With GLLB-SC, we obtain for BaPb2As2O8 (P1) (+2% biaxial strain in (010), no Poisson relaxation) a computed minimum vertical band gap of 5.797 eV.
With PBE, we obtain for KTaO3 (potassium tantalate) (Pm-3m) a cell volume per atom of 13.0 Å³ per atom. As measured, it has a volume of 12.69 Å³/atom (298 K, diffraction).
With revPBE, we obtain for ZrWHfC3 (P3m1) (same cell size and shape as ZrWTaC3) a N(E) within ~0.2 eV of EF of 0.247 states/eV per atom.
Calculations on V2S3Te (P3m1) with HSEsol yield a total magnetic moment per atom of 0.37 μ_B/atom.
Calculations on RbAsF6 (R-3) (-1.6% uniaxial strain along [0001]) with HSE06@PBE yield a computed minimum vertical band gap of 7.671 eV.
With MACE-MPA-0 (machine-learned potential), we obtain for CdZnSeTe (I-4m2) a cell volume per atom of 29.9 Å³ per atom.
With GW (G₀W₀@PBE), we obtain for matlockite-type SrFCl (P4/nmm) a computed minimum vertical band gap of 8.736 eV.
With PBEsol, we obtain for AlGaCO (R3m) (at 20 GPa) an a-axis length of 3.167 angstrom, a unit-cell parameter c of 14.59 angstrom, a density of 4.903 g/cc and an average nearest-neighbor distance ⟨dNN⟩ of 1.875 angstrom.
Calculations on Ag3In3PbSb (Pm) with revPBE yield a N(E) within ~0.2 eV of EF of 0.393 states/eV per atom.
Calculations on wurtzite GaAs (P63mc) (+3.6% uniaxial strain along [0001], other dimensions held) with PBEsol yield an average nearest-neighbor distance ⟨dNN⟩ of 2.467 angstrom, a minimum first-shell distance around As of 2.467 angstrom and a distance from As to its farthest first-shell neighbor of 2.522 angstrom.
With r2SCAN, we obtain for NbCoCu (Imma) (+0.8% biaxial strain in the (001) plane) a N(E) within ~0.2 eV of EF of 1.005 states/eV per atom, an electron spin polarization in an energy window around EF of 2.37 % and a highest spin moment of any atom of 1.419 μB.
Calculations on KSnP (P63mc) with r2SCAN yield a density of 3.532 g/cc, an average nearest-neighbor distance ⟨dNN⟩ of 2.831 angstrom, an a-axis length of 4.005 angstrom, a unit-cell parameter c of 12.78 angstrom and an average P-site bond length (3 nearest neighbors) of 2.635 angstrom.